Simulation summary

| Compound | Space group | System | Theory | Remark | Result | experiment |
|---|---|---|---|---|---|---|
| SiGe | Imm2 | - | GFN1-xTB (tight binding) | without LO-TO splitting | highest zone-center phonon 408 cm⁻¹ | Si0.5Ge0.5 (diamond-type random alloy, Fd-3m): highest zone-centre phonon 490 cm⁻¹ (film, 300 K, Raman scattering) |
| GeSi3O8 | P3 | - | HSE06@PBE | - | calculated band gap 6.63 eV | - |
| Cd$_3$Pb$_2$S$_4$Se | Imm2, no. 44 | +0.75% biaxial strain in the (001) plane | rev-vdW-DF2 | doubtful | electron effective mass 1.10 electron masses | - |
| Ga$_{10}$HfMn$_2$Sr | Pmmm, no. 47 | - | PBE | - | formation energy -0.17 eV per atom | - |
| Sr2RuPbO6 | I4/m | - | LDA | - | density 7.268 g/cm³; mean distance to the nearest neighbour 2.090 Å; lattice constant a 5.620 Å; lattice constant c 8.384 Å; mean distance from the Pb site to its 6 nearest neighbours 2.211 Å | - |
| Au2InSnSb2 | R3m | +0.75% uniaxial strain along [0001] | PBE | - | volume 26.3 Å³ per atom | - |
| CO$_6$Si$_2$ | C2, no. 5 | - | HSE06 | - | calculated band gap 8.08 eV | - |
| HfS$_8$Sn$_3$ | I$\bar{4}$2m, no. 121 | - | SevenNet-l3i5 (machine-learned potential) | - | formation energy -0.47 eV per atom | - |
| C$_2$Na$_2$Pd | P$\bar{3}$m1, no. 164 | +2.4% biaxial strain in the (0001) plane, other dimensions held | PET-OMat-S (machine-learned potential) | - | energy relative to the unstrained cell 4.201 meV/atom; mean in-plane stress, positive in tension 1.413 GPa | - |
| MoSe$_2$Te$_6$W$_3$ | Pm, no. 6 | - | PBE+D3(BJ) | - | formation energy -0.23 eV per atom | - |
| MoTe2 | P21/m | +1% biaxial strain in the (001) plane | PBE+D3(BJ) | - | lattice constant a 6.398 Å; lattice constant b 3.505 Å; lattice constant c 13.13 Å; density 7.938 g/cm³; mean distance to the nearest neighbour 2.731 Å; shortest distance from Te to its first shell of neighbours 2.699 Å | MoTe2 (1T' monoclinic, P21/m): a = 6.328, b = 3.475, c = 13.861 Å (single crystal, synchrotron XRD, on the paper's own axes); unstrained MoTe2 (β, monoclinic, P21/m): density 7.67 g/cm³ |
| cubic sodium tetraselenoantimonate | - | - | revTPSS | doubtful: it includes the strain energy of another functional's geometry | formation energy -0.80 eV per atom | - |